crystal & symmetry & case & theory & atomic volume [Å^3/atom] & measured \\
\hline
Cs$_{2}$PdAs$_{2}$ & Cmcm & - & PET-OMat-S (machine-learned potential) & 35.8 & - \\
defect chalcopyrite ZnGa$_{2}$S$_{4}$ & - & (001) plane strained biaxially by +1% & DFT-PBEsol & 20.8 & - \\
Cd$_{3}$F$_{2}$Br$_{4}$ & I4/mmm & - & DFT-r2SCAN & 30.1 & - \\
SnZn2SeTe2 & P-3m1 & - & DFT-r2SCAN & 24.4 & - \\
Nb$_{2}$W$_{3}$C$_{2}$N$_{3}$ & Pm & - & DFT (LDA) & 10.3 & - \\
GeTi$_{3}$O$_{8}$ & R3m & (0001) plane strained biaxially by +1.2% & PET-OMAD-S (machine-learned potential) & 23.5 & - \\
Ga$_{2}$AlN$_{2}$P & P3m1 & - & DFT-PBEsol & 13.7 & - \\
Mn$_{2}$Fe$_{2}$CoNi$_{3}$ & P4mm & (001) plane strained biaxially by +3% & PET-OMat-S (machine-learned potential) & 11.4 & - \\
NaBaZrBiO$_{6}$ & F$\bar{4}$3m & (001) plane strained biaxially by -0.5% & DFT-PBEsol & 14.2 & - \\
α-NbPd$_{3}$ & - & (100) plane strained biaxially by -1.6% & PET-OMat-S (machine-learned potential) & 15.5 & unstrained NbPd3 (I4/mmm): volume 14.90 Å³/atom (diffraction) \\
Zr$_{3}$Mo$_{2}$N$_{5}$ & R$\bar{3}$m & - & DFT-PBEsol & 11.0 & - \\
Si$_{3}$CGe$_{2}$ & Cm & (010) plane strained biaxially by +2% & DFT-PBEsol & 17.5 & - \\
PbCdSe$_{2}$ & P$\bar{6}$m2 & - & DFT (LDA) & 31.4 & - \\
vacancy-ordered double perovskite K$_{2}$SnBr$_{6}$ & Fm$\bar{3}$m & (001) plane strained biaxially by -1.6% & SevenNet-0 (machine-learned potential) & 34.7 & - \\
RbN$_{2}$ & I4/mmm & (100) plane strained biaxially by +1.5% & DFT-r2SCAN & 21.7 & - \\
SnO2 & P3221 & - & DFT-PBE & 18.3 & SnO2 (P42/mnm): volume 11.92 Å³/atom (diffraction) \\